[r2SCAN] C11b niobium disilicide [I4/mmm, no. 139] (remark: doubtful: it includes the strain energy of another functional's geometry): heat of formation = -0.4 eV/atom [experiment: NbSi2 (P6222): formation enthalpy = -161 kJ/mol (give or take 0.017, at 298 K)]